DFT results

Crystal	Space group	Case	Method	Result	experimental value
MgGa2GeN4	I-42m, #121	-	r2SCAN+rVV10	κ_ph,a (300 K, r2SCAN BTE) 91.58 W m-1 K-1; κ_L along b at 300 K (r2SCAN, phonon BTE) 91.58 W m-1 K-1; r2SCAN BTE lattice thermal conductivity along c at 300 K 92.67 W m-1 K-1; mean free path above which phonons carry half of the heat at 300 K (Boltzmann transport, r²SCAN) 308.3 nm; directionally averaged lattice thermal conductivity κ_l at 300 K for a monoisotopic composition (Peierls–Boltzmann equation, r2SCAN) 100.41 W m-1 K-1; proportion of heat-carrying phonon scattering due to four-phonon interactions in an r2SCAN BTE calculation at 300 K 2.4 %	-
Tl2SnO3	Pnma, #62	-	HSE06 hybrid DFT	calculated direct band gap 1.96 eV	-
germanium dioxide (GeO2)	P4_2/mnm, #136	temperature: 300, grain: 20	Boltzmann equation in PET-MAD, on a structure that the potential relaxed and DFT didn't	average κ_L at 300 K (MLIP, BTE) 44.18 W m-1 K-1; lattice thermal conductivity (LTC) along the highest-LTC direction, MLFF-based BTE, 300 K 58.27 W m-1 K-1; smallest principal value of the MLIP-based BTE lattice thermal conductivity tensor at 300 K 37.14 W m-1 K-1; lattice thermal conductivity anisotropy ratio κ_max/κ_min at 300 K (BTE, machine-learned potential) 1.57; mean phonon thermal conductivity κ_ph at 300 K for isotopically pure material (Boltzmann transport, machine-learned force field) 46.61 W m-1 K-1; avg. phonon linewidth/frequency (300 K, BTE, ML potential) 0.87 %	GeO2 (P42/mnm): thermal conductivity = 52.9 W/(m K) (film, 1100 nm, along c, 300 K, time-domain thermoreflectance)
Mg4CuIn	C2/c	-	r2SCAN meta-GGA	current spin polarization (I_maj − I_min)/(I_maj + I_min) 0.00 %; minimum directional plasma frequency 4.96 eV; largest plasma energy ħω_p along any direction 5.83 eV; ρλ product 15.2 10⁻¹⁶ Ω m²; ρ_0λ along the optimal transport axis 13.7 10⁻¹⁶ Ω m²; resistivity × electron MFP, worst axis 17.6 10⁻¹⁶ Ω m²	-